Relaxed structures from a DFT study of Cu on Pb's site in PbS (Fm-3m)

They can include metastable forms and reference structures, such as a clean host or a free molecule. Learned potentials proposed many of the starting structures, and made any amorphous part.

A periodic cell (CuPb26S27, charge -1), relaxed in r2SCAN+rVV10:
54
Lattice="8.9129 0 -8.9129 0 8.9129 -8.9129 8.9129 8.9129 0" pbc="T T T"
Pb 11.918 11.893 -17.798
Cu 9.661 9.675 -17.081
S 8.899 8.924 -15.074
Pb 6.018 8.923 -14.905
S 11.847 11.889 -14.896
S 14.808 14.83 -14.91
Pb 8.951 11.895 -14.827
Pb 11.921 14.89 -14.825
S 8.867 5.901 -11.964
S 5.884 8.891 -11.951
Pb 5.979 5.94 -11.858
Pb 11.906 5.957 -11.858
Pb 8.91 8.893 -11.895
S 11.848 8.896 -11.919
Pb 5.986 11.878 -11.851
S 8.869 11.865 -11.937
S 14.813 11.857 -11.932
S 11.835 14.837 -11.931
Pb 2.934 8.928 -11.817
Pb 11.924 11.886 -11.835
Pb 8.946 14.882 -11.814
S 8.771 8.75 -9.064
S 8.871 2.74 -8.959
S 5.864 5.896 -8.966
S 11.824 5.95 -8.964
S 5.9 11.867 -8.963
S 11.851 11.912 -8.961
S 8.857 14.689 -8.977
Pb 6.016 2.909 -8.874
Pb 8.928 5.893 -8.901
Pb 2.918 5.991 -8.882
S 2.752 8.928 -8.932
Pb 5.937 8.891 -8.917
Pb 11.916 8.929 -8.883
S 14.717 8.887 -8.947
Pb 8.961 11.893 -8.88
Pb 6.024 14.889 -8.887
S 5.889 2.956 -5.99
S 2.929 5.92 -5.995
S 8.868 5.939 -6.006
Pb 0.041 5.993 -6.005
S 5.909 8.895 -5.981
S 11.857 8.909 -5.972
S 8.869 11.903 -5.976
Pb 3.006 2.969 -5.919
Pb 5.982 5.962 -5.928
Pb 3.022 8.92 -5.902
Pb 8.949 8.922 -5.92
Pb 5.997 11.884 -5.909
S 8.891 8.888 -3.11
S 2.932 2.957 -3.031
S 5.896 5.922 -3.022
Pb 0.049 2.911 -2.901
Pb 6.033 8.914 -2.888

A periodic cell (CuPb26S27, charge +1), relaxed in r2SCAN+rVV10 with forces of up to 0.12 eV/Å left:
54
Lattice="8.9129 0 -8.9129 0 8.9129 -8.9129 8.9129 8.9129 0" pbc="T T T"
S 8.501 8.908 -15.947
Pb 11.883 8.914 -14.826
S 11.879 11.883 -14.847
Pb 14.822 11.945 -14.833
S 14.846 14.846 -14.848
Pb 11.846 5.936 -11.858
S 8.897 5.95 -11.857
S 11.868 8.914 -11.862
Pb 14.819 8.914 -11.893
S 8.9 11.883 -11.855
Pb 11.848 11.889 -11.855
S 14.851 11.877 -11.875
Pb 14.842 14.815 -11.86
S 11.877 14.861 -11.876
Pb 8.905 2.994 -11.842
S 5.941 8.909 -11.769
Pb 8.887 8.911 -11.767
Pb 8.902 14.844 -11.834
Pb 5.79 8.91 -8.956
S 8.99 8.892 -8.982
Pb 6.018 2.981 -8.903
Pb 11.837 2.992 -8.915
S 8.913 3.073 -8.909
S 5.908 5.892 -8.895
Pb 8.904 5.876 -8.919
S 11.854 5.946 -8.895
S 2.817 8.922 -8.912
Pb 11.771 8.908 -8.889
S 5.911 11.933 -8.892
Pb 8.907 11.923 -8.915
S 11.864 11.88 -8.896
S 8.902 14.713 -8.903
Pb 6.015 14.838 -8.904
Pb 11.821 14.835 -8.918
S 15.916 8.905 -8.516
Pb 8.891 2.982 -6.024
Pb 8.883 14.843 -6.038
Pb 2.937 3.01 -5.941
S 5.935 2.974 -5.932
Pb 5.908 5.879 -5.924
S 8.894 5.88 -5.907
Pb 11.844 5.905 -5.941
S 2.961 5.951 -5.936
S 11.762 8.918 -5.935
Pb 14.775 8.91 -5.874
S 8.896 11.926 -5.909
S 5.762 8.912 -5.771
Pb 8.946 8.919 -5.802
S 2.968 2.966 -2.965
S 5.938 5.944 -2.966
Pb 5.935 3.005 -2.945
Pb 11.839 8.914 -2.935
S 8.92 8.926 -2.804
Cu 0.549 0.118 -0.535

A periodic cell (CuPb26S27, atomic moments summing to 0.8 μB), relaxed in r2SCAN+rVV10:
54
Lattice="8.9129 0 -8.9129 0 8.9129 -8.9129 8.9129 8.9129 0" pbc="T T T"
S 8.91 8.954 -15.486
S 14.875 14.836 -14.871
Pb 11.856 8.921 -14.834
S 11.875 11.888 -14.838
Pb 11.861 5.953 -11.897
S 5.953 8.905 -11.911
S 11.877 8.914 -11.867
S 8.909 11.862 -11.883
Pb 11.849 11.876 -11.891
S 14.857 11.873 -11.895
Pb 17.82 11.875 -11.876
S 11.867 14.855 -11.856
Pb 14.857 14.861 -11.902
S 8.897 5.943 -11.848
Pb 8.895 8.897 -11.775
Pb 8.91 14.92 -11.773
S 8.902 2.848 -8.914
S 5.909 5.895 -8.92
Pb 8.875 5.862 -8.912
S 11.855 5.92 -8.9
S 8.794 8.766 -8.886
S 2.816 8.9 -8.909
Pb 5.87 8.891 -8.912
Pb 11.914 8.913 -8.89
S 14.704 8.884 -8.934
Pb 14.837 11.831 -8.929
Pb 2.988 11.888 -8.919
S 5.94 11.863 -8.925
Pb 8.905 11.884 -8.915
S 11.883 11.897 -8.889
S 8.897 14.657 -8.897
Pb 11.822 14.864 -8.91
Pb 6.077 0.025 -6.055
Pb 8.92 14.962 -6.085
Pb 8.914 2.939 -5.982
S 5.953 2.957 -5.961
Pb 5.941 5.954 -5.952
S 5.896 8.893 -5.984
Pb 5.95 11.875 -5.959
S 2.966 5.93 -5.934
S 8.911 5.949 -5.92
Pb 11.865 5.962 -5.934
Pb 8.935 8.903 -5.945
S 11.822 8.91 -5.94
S 8.904 11.89 -5.941
Pb 11.865 11.878 -5.947
Pb 5.947 2.962 -2.991
S 5.933 5.937 -2.973
Pb 2.956 0.011 -2.948
S 2.975 2.978 -2.943
Pb 6.027 8.915 -2.891
S 8.946 8.958 -2.424
Cu 0.544 0.572 -0.081
Pb 5.944 5.953 -0.014

A periodic cell (CuPb63S64, charge -1), relaxed in r2SCAN+rVV10:
128
Lattice="-11.8838 0 11.8838 0 11.8838 11.8838 -11.8838 11.8838 0" pbc="T T T"
Pb -2.885 2.892 0.039
Pb -5.913 5.937 0.03
Pb -8.958 8.963 0.035
S -11.848 11.89 2.817
Pb -11.848 8.963 2.925
Pb -14.771 11.886 2.929
Pb -5.909 2.962 2.995
S -2.943 2.965 2.999
Pb -8.89 5.941 2.993
S -5.914 5.939 2.999
S -8.888 8.911 2.995
Pb -8.867 11.884 3.017
Pb -11.848 14.863 3.015
Pb -8.888 2.962 5.974
S -5.911 2.967 5.972
Pb -11.853 5.937 5.97
S -8.884 5.939 5.969
Pb -5.91 5.941 5.973
S -2.943 5.936 5.969
Pb -14.816 8.918 5.96
S -11.857 8.905 5.952
Pb -8.892 8.91 5.97
S -5.915 8.908 5.968
Pb -17.794 11.88 5.973
S -14.832 11.879 5.959
Pb -11.848 11.883 5.964
S -8.889 11.882 5.973
Pb -5.893 11.881 5.991
Pb -14.822 14.842 5.973
S -11.852 14.846 5.975
Pb -8.875 14.857 5.981
Pb -11.852 17.838 5.987
S -11.866 11.87 8.848
S -8.884 2.965 8.94
S -11.857 5.926 8.936
Pb -8.892 5.937 8.942
S -5.914 5.937 8.94
S -14.834 8.902 8.933
Pb -11.86 8.892 8.927
S -8.889 8.905 8.934
Pb -5.91 8.915 8.948
S -2.946 8.905 8.938
S -17.808 11.879 8.935
Pb -14.842 11.873 8.925
Pb -8.882 11.878 8.949
S -5.917 11.879 8.928
Pb -17.794 14.843 8.945
S -14.829 14.846 8.938
S -8.883 14.85 8.943
Pb -11.853 14.852 8.949
Pb -14.819 17.823 8.948
S -11.857 17.819 8.927
Pb -11.845 2.891 8.998
Pb -14.815 5.926 8.952
Pb -17.807 8.918 8.951
Pb -20.839 11.886 8.996
Pb -2.89 11.876 8.994
Pb -5.903 14.845 8.958
Pb -8.887 17.828 8.954
Pb -11.855 20.84 8.993
S -11.84 2.771 11.928
S -14.831 5.926 11.91
Pb -11.851 5.928 11.916
S -8.895 5.942 11.912
S -11.866 8.814 11.901
S -17.815 8.905 11.91
Pb -14.841 8.892 11.907
Pb -8.884 8.915 11.911
S -5.921 8.897 11.91
S -20.95 11.891 11.919
Pb -17.803 11.883 11.919
S -14.919 11.871 11.902
Pb -11.856 11.876 11.911
S -8.969 11.871 11.901
Pb -5.875 11.879 11.914
S -3.036 11.87 11.907
S -17.793 14.846 11.915
S -11.863 14.771 11.905
Pb -8.887 14.846 11.916
S -5.914 14.848 11.915
Pb -20.753 14.863 11.919
Pb -14.818 14.851 11.914
Pb -17.78 17.838 11.915
S -14.841 17.819 11.911
S -8.891 17.82 11.912
Pb -11.856 17.86 11.911
S -11.867 20.7 11.9
Pb -14.774 20.84 11.912
Cu -22.974 12.622 12.678
S -11.867 11.871 14.798
Pb -14.826 5.937 14.875
S -11.856 5.941 14.873
Pb -17.797 8.91 14.875
S -14.833 8.905 14.878
Pb -11.856 8.915 14.883
S -8.886 8.912 14.881
S -17.795 11.882 14.877
Pb -14.818 11.879 14.885
Pb -8.886 11.881 14.881
S -5.919 11.882 14.879
S -14.824 14.85 14.884
Pb -11.851 14.846 14.88
S -20.756 14.863 14.895
Pb -17.786 14.857 14.892
S -8.882 14.855 14.885
Pb -20.761 17.829 14.89
S -17.795 17.825 14.884
Pb -14.813 17.828 14.88
S -11.855 17.82 14.876
Pb -17.79 20.805 14.879
S -14.829 20.792 14.873
S -11.857 8.897 17.846
S -8.888 11.882 17.849
Pb -14.819 8.915 17.857
S -14.839 11.878 17.85
Pb -11.853 11.878 17.892
Pb -14.809 14.844 17.864
S -11.852 14.848 17.853
S -17.793 14.853 17.858
S -20.767 17.825 17.856
Pb -17.791 17.826 17.86
S -14.826 17.82 17.853
Pb -20.772 20.805 17.86
S -17.799 20.793 17.852
S -11.86 11.87 20.731
S -14.824 14.842 20.826
S -17.798 17.82 20.825
S -20.777 20.792 20.822

A periodic cell (CuPb26S27, charge -1), relaxed in r2SCAN+rVV10:
54
Lattice="8.9129 0 -8.9129 0 8.9129 -8.9129 8.9129 8.9129 0" pbc="T T T"
Cu 16.912 17.768 -16.901
S 9.005 8.903 -14.991
S 11.933 11.901 -14.896
S 14.884 14.857 -14.867
S 8.963 5.933 -11.92
S 5.985 8.918 -11.894
Pb 8.949 8.923 -11.889
S 11.945 8.916 -11.925
S 8.961 11.915 -11.926
Pb 11.896 11.867 -11.931
S 14.914 11.901 -11.912
Pb 14.885 14.846 -11.913
S 11.942 14.858 -11.928
S 9.065 8.94 -9.063
Pb 6.008 2.96 -8.959
Pb 8.94 5.894 -8.964
S 11.937 5.936 -8.954
S 3.114 8.92 -8.963
Pb 5.953 8.919 -8.955
Pb 11.883 8.925 -8.959
S 14.996 8.919 -8.993
Pb 8.945 11.964 -8.968
Pb 6.003 14.87 -8.951
Pb 11.85 14.898 -8.966
S 8.957 3.026 -8.941
S 5.984 5.933 -8.939
S 5.99 11.913 -8.933
S 11.945 11.911 -8.95
S 8.945 14.866 -8.94
Pb 3.005 8.91 -6.063
S 5.976 2.972 -5.956
Pb 8.932 2.957 -6.041
S 3.013 5.931 -5.982
Pb 5.965 5.942 -5.99
S 8.951 5.908 -5.965
Pb 11.89 5.934 -6.002
Pb 8.948 8.916 -5.96
S 11.904 8.918 -5.98
Pb 5.963 11.892 -5.994
S 8.95 11.892 -5.972
Pb 11.882 11.893 -6.002
Pb 8.929 14.867 -6.03
S 5.969 8.92 -5.946
Pb 14.797 8.909 -5.904
S 8.96 8.919 -3.113
Pb 0.038 2.935 -2.972
S 3.034 2.986 -3.015
Pb 5.974 2.989 -2.997
S 6.002 5.939 -2.996
Pb 2.99 5.962 -3.016
Pb 8.946 5.989 -2.966
Pb 6.045 8.917 -3.012
Pb 11.841 8.923 -2.957
Pb 2.939 2.94 -0.063

A periodic cell (CuPb26S27, charge -1), relaxed in r2SCAN+rVV10:
54
Lattice="8.9129 0 -8.9129 0 8.9129 -8.9129 8.9129 8.9129 0" pbc="T T T"
Pb 8.924 6.048 -14.945
Pb 11.838 8.928 -14.864
S 11.844 11.896 -14.86
S 14.825 14.863 -14.863
S 8.879 8.933 -14.719
Pb 5.971 5.951 -11.855
S 8.886 5.956 -11.868
Pb 11.88 5.962 -11.855
S 5.917 8.921 -11.901
Pb 8.904 8.937 -11.913
S 11.885 8.921 -11.914
S 8.884 11.894 -11.876
Pb 11.88 11.891 -11.855
S 14.819 11.889 -11.891
S 11.854 14.86 -11.889
Pb 8.927 2.953 -11.792
Pb 14.865 8.924 -11.828
Pb 5.973 11.903 -11.85
Pb 8.924 14.893 -11.809
S 8.91 2.324 -8.94
Pb 6.091 2.873 -8.897
Pb 11.833 2.962 -8.895
S 5.911 5.949 -8.918
Pb 2.923 5.984 -8.9
S 11.819 5.956 -8.92
Pb 8.901 6.063 -8.886
S 2.889 8.918 -8.914
Pb 5.867 8.939 -8.901
Pb 11.906 8.931 -8.893
S 14.692 8.916 -8.91
S 5.896 11.889 -8.923
Pb 8.907 11.878 -8.883
S 11.809 11.885 -8.921
Pb 6.081 14.971 -8.901
S 8.914 15.471 -8.943
S 8.79 8.947 -8.811
Pb 5.974 0.015 -5.971
Pb 8.926 2.897 -6.045
S 2.934 5.951 -5.952
S 8.882 5.969 -5.953
S 8.881 11.905 -5.954
Pb 2.974 2.986 -5.942
S 5.914 2.978 -5.948
Pb 5.959 5.967 -5.936
Pb 11.881 5.954 -5.946
S 5.894 8.92 -5.916
Pb 8.916 8.937 -5.87
S 11.867 8.921 -5.945
Pb 5.957 11.888 -5.938
Pb 2.969 0.011 -2.96
S 2.939 2.975 -2.975
S 5.912 5.95 -2.97
S 8.892 8.92 -2.892
Cu 0.658 0.014 -0.659

A periodic cell (CuPb26S27, charge -1), relaxed in HSE06:
54
Lattice="8.9129 0 -8.9129 0 8.9129 -8.9129 8.9129 8.9129 0" pbc="T T T"
Pb 11.919 11.887 -17.787
Cu 9.64 9.652 -17.104
S 8.895 8.928 -15.038
Pb 6.025 8.927 -14.897
S 11.84 11.888 -14.902
S 14.807 14.831 -14.918
Pb 8.96 11.89 -14.826
Pb 11.924 14.891 -14.824
S 8.861 5.911 -11.961
Pb 5.983 5.941 -11.852
S 5.888 8.887 -11.944
Pb 8.917 8.896 -11.869
S 11.847 8.892 -11.937
S 8.861 11.867 -11.946
S 14.81 11.852 -11.937
S 11.826 14.835 -11.937
Pb 11.912 5.961 -11.849
Pb 2.94 8.928 -11.81
Pb 5.99 11.878 -11.845
Pb 11.923 11.885 -11.829
Pb 8.953 14.877 -11.815
S 8.782 8.765 -9.051
S 8.866 2.776 -8.964
S 5.868 5.909 -8.972
S 11.819 5.936 -8.97
S 14.686 8.886 -8.95
S 5.887 11.867 -8.971
S 11.837 11.905 -8.97
S 8.853 14.659 -8.979
Pb 6.022 2.914 -8.868
Pb 8.938 5.932 -8.893
Pb 2.936 5.991 -8.874
S 2.793 8.93 -8.938
Pb 5.965 8.895 -8.915
Pb 11.923 8.921 -8.882
Pb 8.96 11.903 -8.877
Pb 6.021 14.879 -8.882
S 5.887 2.953 -5.996
S 2.92 5.923 -5.996
S 8.861 5.929 -6.011
Pb 0.049 5.993 -5.987
S 5.893 8.89 -5.984
S 11.846 8.906 -5.982
S 8.861 11.9 -5.995
Pb 3.005 2.964 -5.92
Pb 5.988 5.961 -5.923
Pb 3.02 8.925 -5.904
Pb 8.953 8.918 -5.914
Pb 6.005 11.884 -5.912
S 8.883 8.887 -3.143
S 2.922 2.954 -3.032
S 5.897 5.928 -3.02
Pb 0.054 2.914 -2.899
Pb 6.03 8.913 -2.891

A periodic cell (CuPb26S27, net moment 1 μB), relaxed in HSE06:
54
Lattice="8.9129 0 -8.9129 0 8.9129 -8.9129 8.9129 8.9129 0" pbc="T T T"
Cu 9.62 9.665 -17.122
S 8.9 8.937 -15.032
Pb 6.029 8.924 -14.888
S 11.855 11.902 -14.89
S 14.822 14.822 -14.913
Pb 11.937 8.925 -14.811
Pb 8.959 11.886 -14.818
Pb 11.923 14.901 -14.822
S 8.871 5.892 -11.95
S 5.898 8.901 -11.931
Pb 8.907 8.892 -11.857
S 11.857 8.903 -11.929
S 8.869 11.874 -11.927
S 14.815 11.875 -11.929
S 11.83 14.822 -11.921
Pb 5.99 5.967 -11.842
Pb 11.908 5.978 -11.844
Pb 2.945 8.923 -11.804
Pb 5.984 11.86 -11.849
Pb 11.921 11.873 -11.836
Pb 8.946 14.895 -11.821
S 8.878 2.833 -8.956
S 5.882 5.893 -8.959
S 11.829 5.926 -8.954
S 8.787 8.781 -9.043
S 5.907 11.872 -8.962
S 11.842 11.908 -8.955
S 8.87 14.66 -8.962
Pb 6.007 2.914 -8.879
Pb 2.944 6.005 -8.875
Pb 8.934 5.958 -8.898
S 2.798 8.938 -8.93
Pb 5.975 8.891 -8.927
Pb 11.923 8.916 -8.879
S 14.716 8.894 -8.932
Pb 3.014 11.887 -8.875
Pb 8.949 11.89 -8.883
Pb 6.012 14.894 -8.889
S 5.907 2.965 -5.995
S 2.933 5.92 -5.984
S 8.875 5.925 -6.002
Pb 0.047 6.005 -5.977
S 5.902 8.902 -5.974
S 11.858 8.916 -5.971
S 8.877 11.909 -5.991
Pb 3 2.956 -5.922
Pb 5.989 5.978 -5.925
Pb 8.955 8.916 -5.909
Pb 5.998 11.873 -5.913
S 8.898 8.894 -3.115
S 2.923 2.966 -3.012
S 5.898 5.911 -3.019
Pb 0.041 2.913 -2.915
Pb 6.025 8.908 -2.898

A periodic cell (CuPb26S27, charge +1), relaxed in HSE06 with forces of up to 0.13 eV/Å left:
54
Lattice="8.9129 0 -8.9129 0 8.9129 -8.9129 8.9129 8.9129 0" pbc="T T T"
S 8.452 8.905 -15.937
Pb 11.904 8.914 -14.816
S 11.874 11.891 -14.848
Pb 14.807 11.945 -14.82
S 14.847 14.841 -14.842
S 8.902 5.947 -11.866
Pb 11.844 5.928 -11.858
S 11.866 8.914 -11.858
Pb 14.806 8.914 -11.91
S 8.904 11.888 -11.864
Pb 11.843 11.898 -11.853
S 14.854 11.884 -11.864
Pb 14.84 14.814 -11.853
S 11.876 14.861 -11.869
Pb 8.906 3.003 -11.847
Pb 8.905 8.909 -11.763
Pb 8.901 14.832 -11.836
S 5.95 8.91 -11.743
Pb 5.809 8.913 -8.965
S 9.03 8.888 -9.021
Pb 6.029 2.994 -8.887
Pb 11.842 3.002 -8.916
S 8.912 3.061 -8.909
S 5.897 5.887 -8.894
Pb 8.917 5.875 -8.933
S 11.866 5.943 -8.897
S 2.877 8.923 -8.904
Pb 11.768 8.908 -8.912
S 5.901 11.936 -8.892
Pb 8.918 11.924 -8.928
S 11.873 11.886 -8.898
S 8.898 14.708 -8.9
Pb 6.03 14.823 -8.889
Pb 11.822 14.825 -8.918
S 15.853 8.903 -8.478
Pb 8.866 14.831 -6.058
Pb 8.876 2.993 -6.039
Pb 2.932 3.015 -5.942
S 5.935 2.98 -5.927
S 2.956 5.944 -5.936
Pb 5.893 5.879 -5.91
S 8.899 5.871 -5.893
Pb 11.838 5.901 -5.941
S 11.742 8.919 -5.941
Pb 14.757 8.912 -5.859
S 8.9 11.929 -5.898
S 5.747 8.912 -5.755
Pb 8.959 8.923 -5.816
S 2.966 2.968 -2.959
S 5.941 5.937 -2.956
Pb 5.933 3.009 -2.94
S 8.916 8.927 -2.855
Pb 11.837 8.915 -2.933
Cu 0.58 0.135 -0.563

A periodic cell (CuPb26S27, net moment 1 μB), relaxed in HSE06:
54
Lattice="8.9129 0 -8.9129 0 8.9129 -8.9129 8.9129 8.9129 0" pbc="T T T"
S 8.938 8.973 -15.544
Pb 11.885 8.926 -14.852
S 14.862 14.839 -14.876
S 11.874 11.884 -14.848
Pb 5.956 5.961 -11.911
S 8.902 5.986 -11.862
Pb 11.882 5.956 -11.896
S 5.979 8.905 -11.925
S 11.887 8.912 -11.88
S 8.91 11.9 -11.885
Pb 11.872 11.888 -11.89
S 14.863 11.866 -11.894
S 11.868 14.856 -11.87
Pb 8.918 2.971 -11.828
Pb 2.977 8.925 -11.83
Pb 14.929 8.931 -11.78
Pb 8.92 14.892 -11.781
Pb 8.903 8.902 -11.73
S 8.854 2.779 -8.916
S 5.908 5.907 -8.924
Pb 8.872 5.887 -8.92
S 11.854 5.896 -8.908
Pb 14.844 5.946 -8.92
S 8.775 8.744 -8.894
S 2.801 8.867 -8.913
Pb 5.883 8.888 -8.9
Pb 11.926 8.911 -8.9
S 14.682 8.893 -8.934
S 5.9 11.868 -8.924
Pb 8.909 11.915 -8.911
S 11.849 11.869 -8.902
Pb 14.83 11.862 -8.916
S 8.889 14.646 -8.908
Pb 11.839 14.851 -8.917
Pb 6.058 0.029 -6.056
Pb 8.931 14.906 -6.078
S 5.948 2.942 -5.957
Pb 8.923 2.968 -6.003
S 5.915 8.889 -5.996
Pb 8.939 8.906 -6.006
S 11.828 8.909 -5.951
S 2.956 5.934 -5.935
Pb 5.944 5.962 -5.939
S 8.903 5.981 -5.939
Pb 11.873 5.96 -5.941
Pb 5.948 11.891 -5.949
S 8.905 11.902 -5.944
Pb 11.875 11.888 -5.945
S 2.971 2.969 -2.952
Pb 5.954 2.975 -2.983
S 5.942 5.937 -2.979
S 8.973 8.981 -2.331
Cu 0.452 0.466 -0.016
Pb 2.991 2.985 -0.006

A periodic cell (CuPb26S27, charge -1), relaxed in DD-RSH-CAM:
54
Lattice="8.9129 0 -8.9129 0 8.9129 -8.9129 8.9129 8.9129 0" pbc="T T T"
Pb 11.925 11.893 -17.788
Cu 9.57 9.584 -17.174
S 8.884 8.916 -15.024
Pb 6.03 8.923 -14.885
S 11.835 11.883 -14.91
S 14.799 14.827 -14.913
Pb 11.937 8.925 -14.811
Pb 8.962 11.894 -14.821
Pb 11.924 14.882 -14.823
S 8.862 5.905 -11.967
S 5.881 8.889 -11.95
S 8.862 11.876 -11.95
Pb 8.915 8.895 -11.881
S 11.852 8.89 -11.943
S 14.802 11.859 -11.942
S 11.831 14.831 -11.941
Pb 5.994 5.945 -11.843
Pb 11.914 5.958 -11.846
Pb 2.951 8.926 -11.806
Pb 5.992 11.876 -11.843
Pb 11.928 11.882 -11.832
Pb 8.951 14.881 -11.812
S 8.858 2.801 -8.974
S 5.863 5.903 -8.969
S 11.823 5.935 -8.97
S 8.787 8.768 -9.046
S 5.883 11.875 -8.97
S 11.839 11.907 -8.971
S 8.859 14.698 -8.974
Pb 6.025 2.925 -8.873
Pb 8.939 5.919 -8.895
Pb 2.951 5.991 -8.875
S 2.807 8.919 -8.946
Pb 5.953 8.895 -8.919
Pb 11.922 8.925 -8.88
S 14.727 8.895 -8.941
Pb 8.965 11.899 -8.871
Pb 6.024 14.883 -8.883
S 5.879 2.952 -5.998
S 2.921 5.921 -6
S 8.86 5.931 -6.006
Pb 0.047 5.991 -5.971
S 5.886 8.889 -5.979
S 11.847 8.903 -5.984
S 8.859 11.903 -5.992
Pb 3.006 2.966 -5.915
Pb 5.991 5.96 -5.92
Pb 8.955 8.925 -5.913
Pb 6.004 11.882 -5.907
S 8.892 8.895 -3.103
S 2.922 2.953 -3.038
S 5.887 5.919 -3.032
Pb 0.05 2.926 -2.897
Pb 6.034 8.913 -2.889

A periodic cell (CuPb26S27, net moment 1 μB), relaxed in DD-RSH-CAM:
54
Lattice="8.9129 0 -8.9129 0 8.9129 -8.9129 8.9129 8.9129 0" pbc="T T T"
Cu 9.56 9.604 -17.183
S 8.898 8.93 -15.016
Pb 6.03 8.923 -14.893
S 11.849 11.902 -14.895
S 14.822 14.819 -14.908
Pb 8.952 11.885 -14.819
Pb 11.926 14.896 -14.821
S 8.866 5.889 -11.946
Pb 5.982 5.956 -11.851
S 5.9 8.899 -11.93
Pb 8.916 8.898 -11.873
S 11.868 8.9 -11.934
Pb 5.975 11.868 -11.858
S 8.865 11.887 -11.933
S 14.815 11.877 -11.929
S 11.835 14.82 -11.922
Pb 11.911 5.972 -11.849
Pb 2.941 8.924 -11.804
Pb 11.918 11.871 -11.841
Pb 8.95 14.903 -11.815
S 8.875 2.857 -8.959
S 5.886 5.889 -8.964
S 11.836 5.914 -8.952
S 8.813 8.805 -9.019
S 5.9 11.885 -8.965
S 11.84 11.912 -8.951
S 8.871 14.672 -8.961
Pb 6.012 2.913 -8.878
Pb 8.939 5.946 -8.894
Pb 2.942 6.009 -8.876
S 2.815 8.931 -8.933
Pb 5.96 8.898 -8.917
Pb 11.931 8.916 -8.878
S 14.732 8.897 -8.933
Pb 3.013 11.885 -8.881
Pb 8.951 11.897 -8.882
Pb 6.019 14.903 -8.883
S 5.906 2.969 -5.992
S 2.933 5.918 -5.984
S 8.878 5.914 -5.995
Pb 0.045 6.008 -5.979
S 5.896 8.899 -5.961
S 11.856 8.916 -5.974
S 8.88 11.913 -5.992
Pb 3.004 2.959 -5.917
Pb 5.984 5.971 -5.922
Pb 3.025 8.922 -5.896
Pb 8.956 8.917 -5.902
Pb 5.992 11.872 -5.916
S 8.898 8.898 -3.098
S 2.926 2.97 -3.013
S 5.9 5.915 -3.017
Pb 0.043 2.912 -2.909
Pb 6.029 8.908 -2.892

A periodic cell (CuPb26S27, charge +1), relaxed in DD-RSH-CAM:
54
Lattice="8.9129 0 -8.9129 0 8.9129 -8.9129 8.9129 8.9129 0" pbc="T T T"
S 8.424 8.904 -15.901
Pb 11.891 8.915 -14.815
S 11.875 11.891 -14.848
Pb 14.806 11.945 -14.818
S 14.844 14.841 -14.84
Pb 8.905 3.003 -11.856
S 8.905 5.946 -11.868
Pb 11.846 5.928 -11.86
S 11.872 8.914 -11.864
Pb 14.806 8.913 -11.898
S 8.906 11.89 -11.866
Pb 11.847 11.899 -11.856
S 14.855 11.884 -11.864
Pb 14.842 14.814 -11.85
S 11.878 14.862 -11.872
Pb 8.914 8.91 -11.789
Pb 8.901 14.833 -11.846
S 5.954 8.909 -11.734
Pb 5.825 8.912 -8.953
S 9.052 8.889 -9.045
Pb 6.026 2.984 -8.884
S 8.914 3.048 -8.91
Pb 11.85 3.001 -8.915
S 5.902 5.883 -8.892
Pb 8.918 5.872 -8.935
S 11.868 5.941 -8.9
S 2.917 8.92 -8.904
Pb 11.792 8.908 -8.92
S 5.905 11.94 -8.889
Pb 8.919 11.929 -8.929
S 11.876 11.887 -8.9
S 8.9 14.726 -8.902
Pb 6.026 14.832 -8.886
Pb 11.831 14.826 -8.917
S 15.832 8.901 -8.45
Pb 8.863 14.841 -6.053
Pb 8.874 2.983 -6.034
Pb 2.928 3.015 -5.944
S 5.933 2.98 -5.925
S 2.957 5.945 -5.936
Pb 5.891 5.879 -5.908
S 8.896 5.865 -5.898
Pb 11.835 5.902 -5.944
S 11.73 8.919 -5.945
S 8.898 11.933 -5.903
Pb 8.945 8.921 -5.831
Pb 14.728 8.912 -5.829
S 5.737 8.912 -5.747
S 2.968 2.966 -2.961
S 5.942 5.937 -2.957
Pb 5.936 3.009 -2.937
S 8.914 8.926 -2.901
Pb 11.843 8.914 -2.94
Cu 0.553 0.135 -0.54

A periodic cell (CuPb26S27, net moment 1 μB), relaxed in DD-RSH-CAM:
54
Lattice="8.9129 0 -8.9129 0 8.9129 -8.9129 8.9129 8.9129 0" pbc="T T T"
Pb 11.92 11.888 -17.788
Pb 14.92 14.908 -17.782
Pb 8.932 6.012 -14.852
Pb 6.006 8.904 -14.884
Pb 11.843 8.915 -14.863
Pb 8.941 11.819 -14.861
S 11.838 11.889 -14.892
S 14.813 14.804 -14.877
Pb 11.895 14.885 -14.819
S 8.885 8.898 -14.747
S 8.866 5.908 -11.889
Pb 11.906 5.978 -11.851
Pb 2.967 8.917 -11.871
S 5.924 8.904 -11.885
Pb 8.908 8.908 -11.905
S 11.9 8.905 -11.925
S 8.869 11.913 -11.92
S 14.811 11.89 -11.921
S 11.839 14.821 -11.901
Pb 5.97 5.964 -11.832
Pb 14.888 8.919 -11.82
Pb 5.979 11.874 -11.848
Pb 11.899 11.868 -11.839
Pb 8.941 14.916 -11.786
S 8.872 2.833 -8.942
Pb 6.01 2.903 -8.887
S 5.885 5.895 -8.932
S 11.829 5.894 -8.928
Pb 2.934 5.998 -8.881
Pb 8.917 5.955 -8.862
S 2.828 8.91 -8.929
Pb 5.946 8.89 -8.904
Pb 11.907 8.918 -8.885
S 14.725 8.908 -8.905
S 5.884 11.888 -8.938
Pb 8.935 11.891 -8.879
S 11.827 11.883 -8.946
S 8.881 14.673 -8.916
S 8.788 8.793 -8.806
S 5.9 2.964 -5.976
S 2.926 5.907 -5.97
S 8.872 5.876 -5.956
S 11.86 8.905 -5.959
S 8.862 11.883 -5.966
Pb 2.997 2.959 -5.918
Pb 5.977 5.978 -5.92
S 5.885 8.896 -5.925
Pb 8.933 8.899 -5.93
Pb 5.976 11.853 -5.911
S 2.926 2.974 -3.009
S 5.899 5.911 -2.993
Pb 0.018 2.965 -2.947
S 8.903 8.924 -2.844
Cu 0.669 0.676 -0.657
